Computed values

## MgPbO2, sheet, -1.5% biaxial strain in its plane
RPBE results
E(ε) − E(0): 5.196 meV atom⁻¹
avg. in-plane σ2D (tension > 0): -1.347 N/m

## PbSi2CGe2 (P3m1), under biaxial strain of -1.6% in the (0001) plane
LDA results
DOS within ~0.2 eV of EF: 0.289 states/eV per atom

## BaO (P6_3/mmc)
GGA-PBE results
volume: 25.2 Å3/atom

## 14H-SiC (P3m1), under biaxial strain of +3% in the (10-10) plane
GGA-PBEsol results
remark: doubtful
E(ε) − E(0): 28.94 meV atom⁻¹

## InAlP2 (P-4m2), +1% biaxial strain in the (001) plane
GGA-PBEsol results
volume: 23.0 Å3/atom

## zincblende ZnS, under biaxial strain of +0.8% in the (001) plane
GGA-PBE results
reciprocal of the direction-averaged inverse hole effective mass: 0.369 m0
E(ε) − E(0): 0.702 meV atom⁻¹
average in-plane stress (σxx + σyy)/2 (tensile > 0): 0.687 GPa
experiment: unstrained ZnS (zincblende, F-43m): hole mass 0.59 m_e (300 K)

## cubic perovskite SrNbO3 (Pm-3m)
GGA-PBEsol results
unit cell dimension a: 4.018 Å
density ρ: 5.848 g/cm³
average nearest-neighbor distance ⟨dNN⟩: 2.176 Å
shortest O nearest-neighbour distance: 2.009 Å
maximum first-shell O–neighbour separation r_max: 2.009 Å
experiment: a = 4.02 Å (cubic perovskite)

## AlN, under biaxial strain of -1.5% in the (0001) plane
MEAM (force field) results
volume: 10.3 Å3/atom
experiment: unstrained AlN (P63mc): volume 10.43 Å³/atom (diffraction)